Q: What does DFT-r2SCAN give for Au1 Zn3 (space group Pm3̄m, no. 221)?
A: The N(E) within ~0.2 eV of E_F is 0.232 states/eV per atom and the Fermi velocity averaged over the Fermi surface is 13.99 10⁵ m/s.

Task: estimate the TPSS result for BST 50/50 (BaSrTi₂O₆) (space group Pm, no. 6) (biaxially strained by +2.4% in the (100) plane).
Answer: effective mass of electrons 0.62 mₑ

Task: estimate the MACE-MPA-0 (machine-learned potential) result for Ga2 Li2 Se1 Te3 (space group Fmm2, no. 42).
Answer: atomic volume 26.6 Å^3/atom

Q: What does DFT-PBE give for CuPt-ordered In₂PAs (space group R3m, no. 160)?
A: The atomic volume is 28.0 Å^3/atom.

Q: What does PW91 give for Ag4 Bi1 (space group Ccce, no. 68)?
A: The N(E) within ~0.2 eV of E_F is 0.319 states/eV per atom.

Q: What does DFT-PBE give for zinc-blende GaSb (space group F-43m) (on the lattice of AlSb)?
A: The isotropic shear modulus μ (Hill approximation) is 28.36 GPa, the Hill Young's modulus E_H is 70.30 GPa, the elastic stiffness c11 is 71.99 GPa, the elastic stiffness c12 is 31.47 GPa, the elastic stiffness c44 is 35.53 GPa and the Poisson's ratio (Hill) is 0.239.
In the lab, unstrained GaSb (F-43m) shows a shear modulus of 34.2 GPa (isotropic average of measured elastic constants). In the lab, unstrained GaSb (cubic, F-43m) shows a C11 of 88.4 GPa (single crystal), a C12 of 40.23 GPa and a C44 of 43.2 GPa. In the lab, unstrained GaSb (sphalerite, F-43m) shows a Young's modulus of 76 GPa. In the lab, unstrained GaSb (zincblende, F-43m) shows a Poisson's ratio of 0.31.

Task: estimate the DFT-PBE result for NiSi (space group Fm-3m).
Answer: N(E) within ~0.2 eV of E_F 0.587 states/eV per atom, Fermi velocity averaged over the Fermi surface 8.056 10⁵ m/s and ΔE relative to Pmmn 474.3 meV per atom

Q: What does PET-OMat-S (machine-learned potential) give for Sr2LaIn (space group Fm-3m)?
A: The elastic stiffness c11 is 11.32 GPa, the elastic stiffness c12 is 25.16 GPa and the elastic stiffness c44 is 15.44 GPa.

Task: estimate the GFN1-xTB (tight binding) result for C6 Ge1 Si5 (space group P3m1, no. 156).
Answer: m_h* (harmonic average over directions) 1.054 mₑ

Q: What does DFT-PBEsol give for WGeSi (space group I4mm)?
A: The N(E) within ~0.2 eV of E_F is 0.176 states/eV per atom and the Fermi velocity averaged over the Fermi surface is 4.786 10⁵ m/s.

Q: What does DFT-PBEsol give for Ge1 O4 Si1 (space group P4̄2₁m, no. 113) (biaxially strained by +2% in the (001) plane)?
A: The a-axis lattice constant is 4.391 Å, the lattice constant c is 5.522 Å, the ρ is 5.138 g/cc, the mean nearest-neighbour distance is 1.791 Å, the distance from oxygen to the closest atom in its first coordination shell is 1.775 Å and the longest O–neighbour distance in the first coordination sphere is 1.939 Å.

Task: estimate the DFT-PBE result for rhombohedral elemental bismuth (sheared by +1.5% between the [0001] and [112̄0] axes).
Answer: ΔE vs. the undeformed cell 0.194 meV per atom and shear stress 0.125 GPa

Q: What does DFT-PBE give for Y2Sc3N5 (space group C2/m) (-0.75% biaxial strain in the (001) plane)?
A: The calculated band gap E_g is 0.00 eV.

Task: estimate the rev-vdW-DF2 result for CrTaS2Se2 (space group P3m1) (-1.5% biaxial strain in the (0001) plane).
Answer: N(E) within ~0.2 eV of E_F 0.485 states/eV per atom, ΔE vs. the undeformed cell 6.338 meV per atom and ⟨σ_∥⟩ (tension positive) -3.547 GPa

Task: estimate the DFT-PBE result for Co2AgAl2 (space group I4/mmm).
Answer: spin polarization around the Fermi energy -51.29 % and max. atomic spin moment m_s 1.185 μB

Task: estimate the PET-OMat-S (machine-learned potential) result for Hg2 Se1 Te1 (space group P3m1, no. 156).
Answer: lowest optical-branch frequency at the BZ center (negative for an imaginary mode) 21.02 1/cm